Calculated properties

According to PET-OMat-S (machine-learned potential), cubic Sc-Cu-Al compound ScCu4Al in #216 (remark: without LO-TO splitting) has a top zone-centre optical mode of 332 1/cm.
At the DFT-PBEsol level, Cs4AuHCl2 in P2/m (+0.5% uniaxial strain along [010]) (remark: without LO-TO splitting) shows a top zone-centre optical mode of 415 1/cm.
According to DFT-PBEsol, Hf2WPd in P4/mmm (+3% uniaxial strain along [110]) (remark: without LO-TO splitting) has a top zone-centre optical mode of 169 1/cm.
At the DFT-PBEsol level, LiCa2PSe in P4/mmm (-3% biaxial strain in the (001) plane) (remark: without LO-TO splitting) shows a top zone-centre optical mode of 709 1/cm.
At the DFT-PBEsol level, the gallium nitride GaN (+2.25% shear strain between [11-20] and [1-100]) (remark: without LO-TO splitting) shows a top zone-centre optical mode of 678 1/cm. When unstrained GaN (P63mc) is measured, the highest zone-centre phonon is 692 cm⁻¹ (300 K, inelastic x-ray scattering).
According to DFT-PBEsol, hexagonal Mn-Au compound MnAu5 in #189 (+2.25% shear strain between [0001] and [1-100]) (remark: without LO-TO splitting) has a top zone-centre optical mode of 172 1/cm.
According to PET-MAD-S 1.6 (machine-learned potential), tetragonal Mg-Au-Cu compound Mg4AuCu in #97 (remark: without LO-TO splitting) has a top zone-centre optical mode of 261 1/cm.
At the hybrid DFT (HSE06) level, SrHfAu2 in P4/mmm (on the lattice of SrHfPd2) (remark: without LO-TO splitting) shows a top zone-centre optical mode of 148 1/cm.
According to DFT-PBEsol, orthorhombic cesium bismuth fluoride CsBi2F7 in #65 (-0.75% uniaxial strain along [001]) (remark: without LO-TO splitting) has a top zone-centre optical mode of 442 1/cm.
At the DFT-PBEsol level, rhombohedral Hf-Mn-Ga compound Hf2Mn3Ga in #166 (+0.5% biaxial strain in the (0001) plane) (remark: without LO-TO splitting) shows a top zone-centre optical mode of 350 1/cm.
At the DFT-PBEsol level, tetragonal gold aluminum sulfide AuAlS2 in #140 (remark: without LO-TO splitting) shows a top zone-centre optical mode of 484 1/cm.
According to HISS, rhombohedral NaFe2IO6 in #146 (remark: without LO-TO splitting) has a top zone-centre optical mode of 763 1/cm.
At the SevenNet-l3i5 (machine-learned potential) level, rhombohedral B2NP in #160 (+1.5% biaxial strain in the (0001) plane) (remark: without LO-TO splitting) shows a top zone-centre optical mode of 1056 1/cm.
At the MACE-MPA-0 (machine-learned potential) level, orthorhombic Nb-Ir-Ag-Pt compound NbIrAgPt in #47 (remark: without LO-TO splitting) shows a top zone-centre optical mode of 203 1/cm.
According to DFT (r2SCAN), orthorhombic beryllium mercury telluride BeHg2Te3 in #36 (remark: without LO-TO splitting) has a top zone-centre optical mode of 433 1/cm.
At the DFT-PBEsol level, orthorhombic indium gallium aluminum phosphide InGaAl3P5 in #44 (-0.5% biaxial strain in the (001) plane) (remark: without LO-TO splitting) shows a top zone-centre optical mode of 464 1/cm.
At the MACE-MPA-0 (machine-learned potential) level, D022 MoNi3 (remark: without LO-TO splitting) shows a top zone-centre optical mode of 237 1/cm.
At the DFT-PBEsol level, orthorhombic PbCd2S2Se in #36 (remark: without LO-TO splitting) shows a top zone-centre optical mode of 289 1/cm.
According to DFT (r2SCAN), tetragonal Nb-Ir compound Nb8Ir in #139 (remark: without LO-TO splitting) has a top zone-centre optical mode of 233 1/cm.
According to rigid-ion Morse (force field), cubic Ba3GeO5 in #215 (remark: without LO-TO splitting) has a top zone-centre optical mode of 877 1/cm.
At the DFT (r2SCAN) level, AgCuZnGeTe4 in I-4 (remark: without LO-TO splitting) shows a top zone-centre optical mode of 219 1/cm.
At the hybrid DFT (HSE06) level, monoclinic Au-Ag-In compound Au4AgIn in #12 (remark: without LO-TO splitting) shows a top zone-centre optical mode of 149 1/cm.
According to DFT (r2SCAN), trigonal sodium lithium tantalum sulfide NaLiTa2S4 in #164 (remark: without LO-TO splitting) has a top zone-centre optical mode of 431 1/cm.
At the BEEF-vdW level, trigonal Ta4CN in #164 (remark: without LO-TO splitting) shows a top zone-centre optical mode of 641 1/cm.
According to DFT (r2SCAN), tetragonal W-Mo compound W5Mo4 in #139 (remark: without LO-TO splitting) has a top zone-centre optical mode of 257 1/cm.
According to SevenNet-0 (machine-learned potential), monoclinic Sc6P3TeSe2 in #12 (remark: without LO-TO splitting) has a top zone-centre optical mode of 302 1/cm.
At the HSE12s level, trigonal Ru-Ni-Al compound Ru2NiAl3 in #164 (at 2.5 GPa) (remark: without LO-TO splitting) shows a top zone-centre optical mode of 373 1/cm.
At the PET-OMat-S (machine-learned potential) level, Ti4W in R-3m (remark: without LO-TO splitting) shows a top zone-centre optical mode of 229 1/cm.
At the DFT-PBEsol level, cubic tantalum niobium cobalt germanide Ta3NbCo4Ge4 in #215 (-0.5% uniaxial strain along [110]) (remark: without LO-TO splitting) shows a top zone-centre optical mode of 320 1/cm.
At the MACE-MPA-0 (machine-learned potential) level, spinel MgSc2Se4 in Fd-3m (remark: without LO-TO splitting) shows a top zone-centre optical mode of 273 1/cm.
At the hybrid DFT (HSE06) level, M'-YTaO4 in #13 (+1.5% shear strain between [010] and [100]) (remark: without LO-TO splitting) shows a top zone-centre optical mode of 827 1/cm. Measurements on unstrained YTaO4 (M' (modified monoclinic), P2/c) find a highest zone-centre phonon of 818 cm⁻¹ (powder, Raman-active modes only, Raman spectroscopy).
According to hybrid DFT (HSE06), rhombohedral MgCd3SSe3 in #160 (+1% biaxial strain in the (0001) plane) (remark: without LO-TO splitting) has a top zone-centre optical mode of 303 1/cm.